Task: estimate the r2SCAN+D4 result for eitelite Na2MgC2O6.
Answer: volume 10.3 Å³/atom
Experimentally, it has a volume of 10.52 Å³/atom (diffraction).

Q: What does PBE0 give for Ba5B3O9F (Pnma)?
A: The volume is 16.3 Å³/atom.
Experimentally, it has a volume of 16.12 Å³/atom (293 K, diffraction).

Task: estimate the B3LYP result for CsSbSe2 (P2_1/c).
Answer: volume 43.1 Å³/atom
Experimentally, it has a volume of 35.65 Å³/atom (diffraction).

Q: What does PBEsol, at 300 K with vibrations, on the crystal relaxed again in that give for chalcopyrite-type zinc tin diphosphide?
A: The volume is 22.4 Å³/atom.

Q: What does vdW-DF-cx give for CsCl-type AuTm (Pm-3m)?
A: The volume is 21.4 Å³/atom.
Experimentally, AuTm (Pm-3m) has a volume of 21.80 Å³/atom (diffraction).

Task: estimate the PBEsol result for alpha-NaVO3 (C2/c).
Answer: volume 14.1 Å³/atom
In experiments on NaVO3 (Cc), the volume is 13.74 Å³/atom (diffraction).

Task: estimate the MS2 result for orthorhombic dicalcium germanide.
Answer: volume 27.7 Å³/atom
Experimentally, Ca2Ge (P63mc) has a volume of 31.39 Å³/atom (diffraction).

Q: What does PBEsol give for ZnLi2Ge (F-43m)?
A: The volume is 14.0 Å³/atom.
As measured, ZnLi2Ge (F-43m) has a volume of 14.28 Å³/atom (diffraction).

Q: What does rev-vdW-DF2 give for CaBi2 (Cmcm)?
A: The volume is 30.6 Å³/atom.
In experiments on it, the volume is 30.82 Å³/atom (diffraction).

Q: What does r2SCAN+D4 give for Mg2GeSe4 (Pnma)?
A: The volume is 23.7 Å³/atom.

Task: estimate the r2SCAN+rVV10 result for C15 CaAl2 (Fd-3m).
Answer: volume 21.1 Å³/atom
Measurements on it find a volume of 21.49 Å³/atom (diffraction).

Task: estimate the revTPSS result for tetragonal Fe2B (I4/mcm).
Answer: volume 8.8 Å³/atom
When it is measured, the volume is 9.24 Å³/atom (diffraction).

Q: What does optB88-vdW give for disodium peroxide (P-62m)?
A: The volume is 12.4 Å³/atom.
In the lab, it shows a volume of 12.40 Å³/atom (diffraction).

Q: What does revPBE+D3 give for half-Heusler ZrNiSn (F-43m)?
A: The volume is 18.5 Å³/atom.
In experiments on it, the volume is 18.91 Å³/atom (diffraction).

Q: What does BLYP give for In3Gd (Pm-3m)?
A: The volume is 27.6 Å³/atom.

Task: estimate the r2SCAN-L result for Pb4Ga4GeS12 (P-421c).
Answer: volume 24.1 Å³/atom
When it is measured, the volume is 23.43 Å³/atom (293 K, diffraction).

Q: What does vdW-DF3-opt2 give for beta-Ga2O3 (C2/m)?
A: The volume is 10.8 Å³/atom.
As measured, it has a volume of 10.44 Å³/atom (273 K, diffraction).

Q: What does HSEsol give for AuHf2 (I4/mmm)?
A: The volume is 20.0 Å³/atom.
Measurements on it find a volume of 20.19 Å³/atom (diffraction).

Q: What does MACE-MPA-0 (a learned potential that was trained on PBE), at its own relaxed structure and not DFT's give for CoB (Pnma)?
A: The volume is 7.8 Å³/atom.
In the lab, CoB (Pnma) shows a volume of 7.86 Å³/atom (diffraction).

Task: estimate the r2SCAN+D4 result for HoN (Fm-3m).
Answer: volume 14.2 Å³/atom
When it is measured, the volume is 14.44 Å³/atom (diffraction).

Q: What does r2SCAN+rVV10 give for Er2Ba3P4S16 (Pbcn)?
A: The volume is 24.5 Å³/atom.
In experiments on Er2Ba3P4S16 (Pbcn), the volume is 24.56 Å³/atom (293 K, diffraction).

Task: estimate the PBEsol result for ZnHoCsTe3 (Cmcm).
Answer: volume 34.7 Å³/atom
In experiments on it, the volume is 35.31 Å³/atom (153 K, diffraction).

Task: estimate the optB88-vdW result for orthorhombic samarium orthochromite.
Answer: volume 11.4 Å³/atom
Measurements on SmCrO3 (Pm-3m) find a volume of 11.50 Å³/atom (diffraction).

Task: estimate the PBE+D3 result for BaNiF4 (Cmc21).
Answer: volume 14.8 Å³/atom
Measurements on BaNiF4 (Cmc21) find a volume of 14.59 Å³/atom (296 K, diffraction).